DFT results

1. Y4Sb3 in No. 220: r2SCAN formation energy -1.19 eV/atom
2. ThAu2Al2 in No. 139: r2SCAN net magnetic moment μ 0.00 μB per atom
3. MnSn2 in No. 140: r2SCAN volume per atom 21.1 Å^3/atom [measured: volume = 20.13 Å³/atom (diffraction)]
4. VFe in No. 221, element: Fe: r2SCAN, contact part Bhf at Fe (Fermi contact term) 21.1 T
5. YZn8In7Al8O32 in No. 12: r2SCANh volume per atom 11.5 Å^3/atom
6. La15Ni20HP20O10 in I4, no spin: r2SCAN formation energy -1.68 eV/atom
7. trirutile-type NiTa2O6(1 1 0): r2SCAN molecular H2 adsorption energy (DFT, r2SCAN) -0.26 eV
8. MgBeSi2As4 in No. 82: r2SCAN+rVV10 compression modulus 75 GPa
9. α-CoV2O6: r2SCAN compression modulus 55 GPa
10. Sc3Mg3In2 in No. 160: r2SCAN+rVV10 (remark: 51% if the elements aren't told apart) percentage area of the main crystallographic form in the equilibrium habit 27 %
11. Zn3WN4 in No. 31: r2SCAN crystal density 7.43 g/cm^3, formation energy with respect to competing phases -188 meV atom⁻¹, cohesive energy 4.36 eV/atom
12. KGaTe2 in I-42d: HSE06 volume per atom 37.0 Å^3/atom